{"formula": "LiAgB2C2", "sg": "Imm2", "xc": "SCAN", "remark": "doubtful: it includes the strain energy of another functional's geometry", "ΔEf [eV atom⁻¹]": 0.0}
{"formula": "antifluorite Li2Te", "sg": "Fm-3m", "case": "-4.5% uniaxial strain along [001]", "xc": "revPBE+D3", "atomic volume [Å^3/atom]": 22, "observed": "unstrained Li2Te (Fm-3m): volume 22.93 Å³/atom (diffraction)"}
{"formula": "Hf2Si3Ge5", "sg": "R3m", "xc": "PBE", "ΔEf [eV atom⁻¹]": 0.2}
{"formula": "SnWO5", "sg": "Pmn21", "xc": "HSE06@PBE", "calculated electronic band gap [eV]": 2.7}
{"formula": "NiSi", "sg": "Pmmn", "xc": "PBEsol", "atomic volume [Å^3/atom]": 11, "observed": "NiSi (Pnma): volume 12.15 Å³/atom (diffraction)"}
{"formula": "Li2PbSrH6", "sg": "P4/mmm", "xc": "PBEsol", "lowest zone-center optical phonon frequency (negative if imaginary) [1/cm]": -191.9}
{"formula": "Sc3GaAl2N6", "sg": "Amm2", "case": "-2.4% biaxial strain in the (100) plane", "xc": "r2SCAN", "lattice parameter a [Å]": 4.518, "b lattice parameter [Å]": 3.381, "cell length c [Å]": 18.10, "ρ [g cm⁻³]": 4.115, "mean NN distance [Å]": 1.931, "shortest Sc nearest-neighbour distance [Å]": 2.004}
{"formula": "SnCdO2", "sg": "P4mm", "xc": "PBE+D3(BJ)", "electron band mass [mₑ]": 0.37}
{"formula": "beta-Ge3N4", "sg": "P63/m", "xc": "PET-OMAD-S (machine-learned potential)", "elastic stiffness constant C44 [GPa]": 63.43, "Voigt-Reuss-Hill Poisson ratio ν_VRH": 0.314, "Vickers hardness (empirical model) [GPa]": 11.83, "polycrystalline longitudinal sound velocity [km/s]": 7.409, "S-wave velocity of the polycrystalline material [km/s]": 3.862, "elastic Debye temperature θD [K]": 556.3, "observed": "Ge3N4 (Fd-3m): Vickers hardness 28 GPa (load 1 N)"}
{"formula": "BaMn2As2", "sg": "I4/mmm", "xc": "MACE-MPA-0 (machine-learned potential)", "atomic volume [Å^3/atom]": 20}
{"formula": "K4MnSi2O7", "sg": "P-1", "xc": "PBE+U", "largest atomic spin magnetic moment [μ_B]": 4.560}
{"formula": "Pd4GeSi3", "sg": "Cmc21", "xc": "PET-OMat-S (machine-learned potential)", "ΔEf [eV atom⁻¹]": -0.5}
{"formula": "ZrPtSi2", "sg": "Pmma", "case": "on the lattice of TiPtSi2", "xc": "r2SCAN", "density of states within about 0.2 eV of the Fermi energy [states/eV per atom]": 0.501}
{"formula": "Cd3SeTe2", "sg": "I-4m2", "xc": "B3LYP", "calculated electronic band gap [eV]": 1.7}
{"formula": "AgCuBr2", "sg": "P-4m2", "case": "on the lattice of AgCuCl2", "xc": "HSE06", "calculated electronic band gap [eV]": 2.2}
{"formula": "HfWTi3C5", "sg": "R3m", "xc": "r2SCAN", "density of states within about 0.2 eV of the Fermi energy [states/eV per atom]": 0.204}
{"formula": "Sb4SeTe5", "sg": "P1", "xc": "PET-OMat-S+D3(BJ) (machine-learned potential)", "bulk modulus B0 [GPa]": 33}
{"formula": "stishovite (SiO2)", "sg": "P42/mnm", "case": "+3% uniaxial strain along [100], other dimensions held", "xc": "HSE06@PBE", "calculated electronic band gap [eV]": 7.1, "observed": "unstrained SiO2 (P42/mnm): optical gap 8.75 eV (single crystal, 290 K, optical absorption threshold)"}
{"formula": "Mg5SSe4", "sg": "I-4m2", "xc": "PBEsol", "atomic volume [Å^3/atom]": 25}
{"formula": "CoRu2Ni", "sg": "P-6m2", "xc": "PBE", "atomic volume [Å^3/atom]": 12}
{"formula": "LaLuO3", "sg": "P3m1", "case": "+1% uniaxial strain along [0001]", "xc": "PBEsol", "lattice parameter a [Å]": 3.739, "cell length c [Å]": 5.931, "ρ [g cm⁻³]": 8.368, "mean NN distance [Å]": 2.273, "shortest Lu nearest-neighbour distance [Å]": 2.153, "longest Lu bond length in the first coordination shell [Å]": 2.191}
{"formula": "InGaSb2", "sg": "P3m1", "xc": "PBEsol", "remark": "doubtful", "density of states within about 0.2 eV of the Fermi energy [states/eV per atom]": 0.029}
{"formula": "CSi3O8", "sg": "Cmmm", "xc": "PBEsol", "calculated minimum direct band gap [eV]": 2.064}
{"formula": "SbPbS2", "sg": "P6_3/mmc", "xc": "r2SCAN", "ΔEf [eV atom⁻¹]": -0.1}
{"formula": "WRu", "sg": "P4/mmm", "xc": "PBE", "density of states within about 0.2 eV of the Fermi energy [states/eV per atom]": 1.003, "⟨vF⟩ [10⁵ m/s]": 5.889}
{"formula": "Sc3InN4", "sg": "Pmmm", "xc": "r²SCAN0", "calculated electronic band gap [eV]": 2.7}
{"formula": "RhCo3Pt", "sg": "R3m", "xc": "MACE-MPA-0 (machine-learned potential)", "lowest zone-center optical phonon frequency (negative if imaginary) [1/cm]": 55.97}
{"formula": "CdZn3S3Se", "sg": "R3m", "case": "+3% biaxial strain in the (0001) plane", "xc": "GW (G0W0@PBE)", "calculated electronic band gap [eV]": 2.1}
{"formula": "Ni2CuSn", "sg": "Amm2", "xc": "LDA", "remark": "doubtful: it includes the strain energy of another functional's geometry", "ΔEf [eV atom⁻¹]": -0.1}
{"formula": "TaNbP2", "sg": "Imm2", "case": "-2% biaxial strain in the (010) plane", "xc": "PBEsol", "atomic volume [Å^3/atom]": 15}
{"formula": "AgInClBr", "sg": "Amm2", "xc": "HSE06", "calculated electronic band gap [eV]": 2.0}
{"formula": "Sn2Si3Ge5", "sg": "I-4m2", "xc": "MS2", "ΔEf [eV atom⁻¹]": 0.1}